crystal, symmetry, case, observed, method, remark, volume [Å³ per atom]
Mg3La3IrPd2, P-62m, -, -, N12, -, 23.1
MgAu5, P-62m, -, -, OFR2, -, 17.0
CoAsS₃, C2/m, -, -, DFT (LDA), -, 17.0
PbO₂, I4₁/amd, -, PbO2 (P42/mnm): volume 13.87 Å³/atom (diffraction), DFT-r2SCAN, -, 16.0
α-PbO2-type SnO₂, -, ε_biax = -1.5% in the (100) plane, unstrained SnO2 (P42/mnm): volume 11.91 Å³/atom (diffraction), DFT-PBEsol, -, 11.8
NbPd₂, Immm, under 9 GPa, -, SevenNet-l3i5 (machine-learned potential), -, 15.4
ScAl₅B₂N₈, P3m1, -, -, TM, -, 9.8
NaInSe₂, I4̄2d, -, NaInSe2 (R-3m): volume 23.79 Å³/atom (diffraction), PET-OMat-S (machine-learned potential), -, 31.7
Ta₉Cu, Cmmm, -, -, DFT-PBEsol, -, 17.1
Ti₂MnIr₂PdAl₂, P4̄m2, -, -, MACE-MPA-0 (machine-learned potential), -, 14.3
Co₂Pt₂Ni₃, C2/m, uniaxially strained by +2.4% along [010], -, PET-OMat-S (machine-learned potential), -, 12.4
Au₂CdSiS₂Se₂, Fmm2, -, -, BLYP+D3, -, 23.9
ScCo₃B₂, P6/mmm, -, volume 10.27 Å³/atom (diffraction), DFT-PBEsol, -, 10.0
Zr₆MoCu, Pmmm, -, -, r2SCAN+SOC, -, 20.6
Ni₂BC, P2₁/m, -, -, PET-OMat-S (machine-learned potential), -, 8.2
TiZr₃S₄Se₄, P3m1, -, -, rev-vdW-DF2, -, 22.9
beta-Mn-type Mo₃Al₂C, -, ε_biax = +3% in the (110) plane, -, DFT-r2SCAN, -, 13.9
ScTiNi₄Al₂, P6̄m2, -, -, TM, -, 13.6
Ti₂FePdAs₂, I4̄2d, under 2.5 GPa, -, MACE-MPA-0+D3(BJ) (machine-learned potential), -, 15.1
Rb2NaNF6, Fm-3m, -, -, DFT-r2SCAN, -, 13.9
Ti₃Co₃GeSi₂, P6̄, -, -, DFT-r2SCAN, -, 13.0
CoGe2, P42/mnm, +1% biaxial strain in the (001) plane, -, HSEsol+SOC, -, 15.9
YCo2Si2, I4/mmm, at 20 GPa, -, OFR2, -, 12.9
Al7P2NSb4, R3m, -, -, DFT-PBEsol, -, 23.7
NaSnBi, P6₃mc, -, -, PET-MAD-S 1.6 (machine-learned potential), -, 32.9
Rb₄TeSSe₄, Cm, ε_biax = +1.6% in the (100) plane, -, DFT-PBEsol, -, 33.7
Mn₂IrO₄, P2/m, -, -, DFT-r2SCAN, -, 11.1
Cu₉In₂Ge, I4/mmm, "I4/mmm-ordered, unlike-pair fraction 67%", -, DFT-r2SCAN, -, 13.3
AgInS₂, R3̄m, under 16 GPa, AgInS2 (R-3m) at ambient pressure: volume 19.76 Å³/atom (diffraction), DFT-r2SCAN, -, 17.2
WZrS₂Se₂, P3m1, -, -, r2SCAN+rVV10, -, 21.9
Fe₄MnRuPt₄Ni₂, P4mm, -, -, DFT-PBEsol, -, 12.9
HfZr₂TiS₈, C222, -, -, GFN1-xTB (tight binding), doubtful: it relaxed to a cell whose proportions differ from the given one's by over 8%, 23.2